* hexagonal Zr3PtPdNiSi3 (P-62m, #189): MACE-MPA-0 (machine-learned potential) (remark: without LO-TO splitting) ω_max(Γ) 300 cm^-1
* monoclinic Mn5Co3Ni6 (Cm, #8): PET-OMat-S (machine-learned potential) Hill-averaged shear modulus GH 89.44 GPa, Young's modulus E in the Hill approximation 208.1 GPa, Voigt-Reuss-Hill Poisson ratio ν_VRH 0.164, longitudinal wave speed cL in a polycrystal 5.025 km s⁻¹, isotropic aggregate VS 3.187 km s⁻¹, θD from the mean sound velocity 471.8 K
* UCdO4 (Cmmm), +2.4% uniaxial strain along [001], other dimensions held: DFT-r2SCAN strain energy 8.528 meV atom⁻¹, uniaxial stress (tension positive) 7.720 GPa
* trigonal Zr3CrIn2C2 (P3m1, #156): DFT-r2SCAN density of states within about 0.2 eV of the Fermi energy 0.259 states/eV per atom, spin polarization near the Fermi level 2.41 %, Hill-averaged shear modulus GH 86.58 GPa, Young's modulus E in the Hill approximation 210.2 GPa, second-order elastic constant C11 257.7 GPa, second-order elastic constant C12 63.85 GPa
* tetragonal ordered V3W0.5Mo0.5 (P4/mmm, #123): SevenNet-l3i5 (machine-learned potential) lowest ω_opt(Γ) (< 0 if imaginary) 94.12 cm^-1
* triclinic CaAsP2 (P-1, #2): GLLB-SC harmonic average of the effective mass of holes over crystal directions 0.513 m0
* Au3Cu (Pm-3m), +1% biaxial strain in the (110) plane: DFT-r2SCAN ρ_calc 16.70 g/cm^3, avg. NN distance rNN 2.801 angstrom, shortest Cu–neighbor distance in the first coordination shell 2.801 angstrom, longest Cu bond length in the first coordination shell 2.866 angstrom, strain component in the direction normal to (110) -1.314 %
* monoclinic lead nickel tungstate (C2/m, #12): DFT-PBEsol total magnetic moment per atom 0.20 μB/atom
* cubic Ni3In (Pm-3m, #221), +3% [001]/[110] shear strain: optB86b-vdW density of states within about 0.2 eV of the Fermi energy 1.042 states/eV per atom, average electron speed at the Fermi level 2.300 10⁵ m/s, spin polarization near the Fermi level -47.85 %, max. atomic spin moment ms 0.251 μ_B, strain energy 3.501 meV atom⁻¹, stress in shear 2.927 GPa
* orthorhombic HfTi2Pd4Sb4 (Ama2, #40): DFT-r2SCAN volume per atom 21.6 Å³/atom
* CClN (Pmmn), at 1.5 GPa: PET-OMat-S+D3(BJ) (machine-learned potential) (remark: without LO-TO splitting) ω_max(Γ) 2249 cm^-1; vs observed: CClN (Pmmn) at ambient pressure: highest zone-centre phonon = 2210 cm⁻¹ (polycrystal, 78 K, Raman)
* triclinic C10H18Br2N4S2Sn (P-1, #2), at 1.5 GPa: r2SCAN+D3(BJ) longest C bond length in the first coordination shell 1.348 angstrom, volume change -9.155 %
* cubic NaBaHgBi (F-43m, #216): LAK volume per atom 36.2 Å³/atom
* orthorhombic MgHg3Se2Te2 (Cmm2, #35), at the lattice parameters of MgCd3Se2Te2: DFT-r2SCAN median energy of optical transitions 3.153 eV
* In2Au4BiSb (Amm2), -1.6% uniaxial strain along [010]: PET-OMAD-S (machine-learned potential) volume per atom 21.6 Å³/atom
* tetragonal mercury(II) sulfide (P4_2/mnm, #136): PET-OMat-S (machine-learned potential) volume per atom 28.4 Å³/atom; vs observed: HgS (F-43m): volume = 25.05 Å³/atom (diffraction)
* monoclinic CdBH5 (C2/c, #15): B3PW91 calculated E_gap 3.87 eV
* tetragonal Hf2FePtSb2 (I-42d, #122), (001)-plane biaxial strain: -2.4%: AK13 harmonic average of the effective mass of holes over crystal directions 1.461 m0
* trigonal Ni2Au4Cu3Sn3 (P3m1, #156): PET-OMat-S (machine-learned potential) lowest ω_opt(Γ) (< 0 if imaginary) 21.61 cm^-1
* tetragonal AgAl3In2Se8 (P-4, #81): mBJ strong-absorption edge at α = 10 × 10⁴ cm⁻¹ 3.275 eV, reflectivity at 589 nm 19.11 %, refractive index at a wavelength of 589 nm 2.549, k (589 nm) 0.099, refractive index at a wavelength of 193 nm 2.476, k (193 nm) 1.636
* monoclinic C18H19Cl2FeN6O3S2 (Cc, #9): LDA+U max. atomic spin moment ms 4.154 μ_B
* tetragonal AgCu2I4 (P-42m, #111), (110)-plane biaxial strain: +1%: GFN1-xTB (tight binding) density of states within about 0.2 eV of the Fermi energy 1.230 states/eV per atom, strain energy 0.952 meV atom⁻¹, average in-plane stress (σxx + σyy)/2 (tensile > 0) 0.377 GPa
* cubic RbBaP (F-43m, #216), at the lattice parameters of KBaP: DFT-HSE06 calculated E_gap 1.73 eV
* cubic Mg2Y6N (Fm-3m, #225), ε_biax = -2.4% in the (001) plane, all other strains zero: r2SCAN+SOC density of states within about 0.2 eV of the Fermi energy 0.812 states/eV per atom, strain energy 13.02 meV atom⁻¹, average in-plane stress (σxx + σyy)/2 (tensile > 0) -3.327 GPa
* Mn3Cu5 (P2/m), on the lattice of Mn3Pd5: DFT-r2SCAN density of states within about 0.4 eV of the Fermi energy 0.457 states/eV per atom, max. atomic spin moment ms 4.278 μ_B
* monoclinic HfTaNb2S8 (C2/m, #12): rVV10 formation energy -1.27 eV/atom
* rhombohedral phosphorus(III) oxide (R3m, #160): RPA@r2SCAN formation energy -1.60 eV/atom; vs observed: P2O3 (P21/m): formation enthalpy = -1.6998 eV/atom (298 K)
* trigonal ZrS2O6 (P-3m1, #164): r2SCAN+D3(BJ) volume per atom 14.6 Å³/atom
* tetragonal Fe5Pt4Ni (P4/mmm, #123), uniaxially strained by -0.75% along [001]: HSE12s calculated E_gap 0.00 eV
* monoclinic gallium antimonate (P2/c, #13): DFT-r2SCAN calculated minimum direct energy gap 2.146 eV
* trigonal Ti6In2N (P-3m1, #164), at 4.5 GPa: DFT-PBEsol density of states within about 0.2 eV of the Fermi energy 1.171 states/eV per atom
* rhombohedral calcium metastannate (R-3, #148), +1.5% [1-100]/[11-20] shear strain: BEEF-vdW strong-absorption edge at α = 10 × 10⁴ cm⁻¹ 4.211 eV, reflectivity at 589 nm 11.27 %, refractive index at a wavelength of 589 nm 2.011, k (589 nm) 0.000, refractive index at a wavelength of 193 nm 2.276, k (193 nm) 0.476